How well do first-principles methods describe Y4O(NO3)(OH)9 (P21)?

Volume
- calculated, r2SCAN: 10.11 Å³/atom
- measured: 10.11 Å³/atom (diffraction)